rhombohedral aluminum carbide
functional: LDA
calculated band gap: 1.31 eV
observed: band gap 3.0 eV (approximate value)

C11b molybdenum digermanide, (001) biaxial strain, ε = +1%
functional: revTPSS
calculated band gap: 0.00 eV
observed: unstrained MoGe2 (phase not stated): band gap 0 eV (metallic, no gap)

PtCoNi2Ge2Si2 (Pm), -0.5% biaxial strain in the (010) plane
functional: r²SCAN
calculated band gap: 0.00 eV

B2 nickel monoaluminide, -2% [111] uniaxial strain
functional: PBEsol
calculated band gap: 0.00 eV
observed: unstrained NiAl (CsCl structure, Pm-3m): band gap 0 eV (metallic, no gap)

WMoS3Te (P3m1), (0001) biaxial strain, ε = +2%
functional: GW (G0W0 from LDA)
calculated band gap: 0.69 eV

defect chalcopyrite cadmium gallium telluride
functional: HSE06@PBE
calculated band gap: 1.78 eV

Bi3InN4 (I4/mmm)
functional: HSE03
calculated band gap: 0.00 eV

tin ditelluride (P6_3mc)
functional: LDA
calculated band gap: 0.00 eV

TaNbSe5 (P1)
functional: r2SCAN+D3(BJ)-ATM
calculated band gap: 0.28 eV

InAlPAs (P3m1)
functional: PBE
calculated band gap: 0.82 eV

tetragonal sodium tantalate (P4/mbm)
functional: optB88-vdW
calculated band gap: 2.31 eV
observed: NaTaO3 (perovskite, Pnma): band gap 4.0 eV (powder, diffuse reflectance)

SnO2 (P3221)
functional: HSE03
calculated band gap: 3.15 eV
observed: SnO2 (tetragonal, P42/mnm): band gap 3.6 eV